DFT results

PET-MAD-S 1.6+D3(BJ) (machine-learned potential) run on h-ScN [P6₃/mmc] (remark: without LO-TO splitting) finished: top zone-centre optical mode = 509 cm^-1; vs measured: ScN (Fm-3m): highest zone-centre phonon 340.7 cm⁻¹ (film, spectroscopic ellipsometry)
optB88-vdW run on InAuTe [P63/mmc] (remark: without LO-TO splitting) finished: top zone-centre optical mode = 124 cm^-1
MACE-MPA-0 (machine-learned potential) run on Sn3Se2O4 [C2] (remark: without LO-TO splitting) finished: top zone-centre optical mode = 742 cm^-1
PBEsol run on InAuSb₂ (indium gold antimonide) [P-4m2] (remark: without LO-TO splitting) finished: top zone-centre optical mode = 165 cm^-1
WC run on ordered Na₀.₅Li₀.₅Cl [P4/mmm] (remark: without LO-TO splitting) finished: top zone-centre optical mode = 245 cm^-1
PET-OMat-S (machine-learned potential) run on LuTlSe2 [R-3m] (remark: without LO-TO splitting) finished: top zone-centre optical mode = 159 cm^-1
PBE+D3 run on trigonal BaSi₂ [P-3m1], +4.5% shear, axes [11-20] and [0001] (remark: without LO-TO splitting) finished: top zone-centre optical mode = 411 cm^-1; vs measured: BaSi2 (orthorhombic, Pnma): highest zone-centre phonon 486 cm⁻¹ (film, Raman microscopy)
PBEsol run on In₃BP₂As₂ [Pmm2] (remark: without LO-TO splitting) finished: top zone-centre optical mode = 583 cm^-1
LDA run on TiNbSi₂ (titanium niobium silicide) [Pmmm], +3% [010] uniaxial strain, lateral dimensions fixed (remark: without LO-TO splitting) finished: top zone-centre optical mode = 381 cm^-1
SevenNet-0 (machine-learned potential) run on LaTaO2S2 [R-3m] (remark: without LO-TO splitting) finished: top zone-centre optical mode = 649 cm^-1
PBEsol run on CdPbSSe [R3m] (remark: without LO-TO splitting) finished: top zone-centre optical mode = 203 cm^-1
PBE run on wurtzite CdO [P63mc] (remark: without LO-TO splitting) finished: top zone-centre optical mode = 432 cm^-1; vs measured: CdO (rocksalt, Fm-3m): highest zone-centre phonon 262 cm⁻¹ (infrared measurements)
PBE run on Si2GeSn [P3m1], at 4 GPa (remark: without LO-TO splitting) finished: top zone-centre optical mode = 460 cm^-1
CHGNet 0.3.0 (machine-learned potential) run on B2 CoAl [Pm-3m], -1% biaxial strain in the (001) plane (remark: without LO-TO splitting) finished: top zone-centre optical mode = 222 cm^-1
MACE-MPA-0 (machine-learned potential) run on PdCuIr4 [P4/mmm] (remark: without LO-TO splitting) finished: top zone-centre optical mode = 233 cm^-1
rigid-ion Morse (force field) run on ZrGeSi₂O₈ [Pm] (remark: without LO-TO splitting) finished: top zone-centre optical mode = 990 cm^-1
PET-MAD-S 1.6 (machine-learned potential) run on MoSe₂ (molybdenum selenide), free-standing 2D crystal, uniaxially strained by -0.5% along a shortest lattice vector (remark: without LO-TO splitting) finished: top zone-centre optical mode = 352 cm^-1
PBE run on LaLuO₃ (lanthanum lutetium oxide) [P3m1] (remark: without LO-TO splitting) finished: top zone-centre optical mode = 512 cm^-1
PET-OMat-S+D3(BJ) (machine-learned potential) run on BiCs₂PO₄ [C2] (remark: without LO-TO splitting) finished: top zone-centre optical mode = 771 cm^-1
PBE run on 6H-ZnS (remark: without LO-TO splitting) finished: top zone-centre optical mode = 325 cm^-1; vs measured: ZnS (F-43m): highest zone-centre phonon 277.5 cm⁻¹ (16 K, Raman scattering)
PBE+D3(BJ) run on HfNCl [R-3m], +1.5% biaxial strain parallel to (0001) (remark: without LO-TO splitting) finished: top zone-centre optical mode = 621 cm^-1; vs measured: unstrained HfNCl (R-3m): highest zone-centre phonon 633 cm⁻¹ (Raman spectroscopy)
PBE run on ordered Hf₀.₅Zr₀.₅O₂ [Cmmm], +3% [001] uniaxial strain, lateral dimensions fixed (remark: without LO-TO splitting) finished: top zone-centre optical mode = 735 cm^-1
PBE+D3(BJ) run on SbBr₃ [C2/m], -0.8% strain applied along the [100] axis (remark: without LO-TO splitting) finished: top zone-centre optical mode = 195 cm^-1
PET-MAD-S 1.6 (machine-learned potential) run on GaSi₁₁ (gallium silicide) [Cm] (remark: without LO-TO splitting) finished: top zone-centre optical mode = 392 cm^-1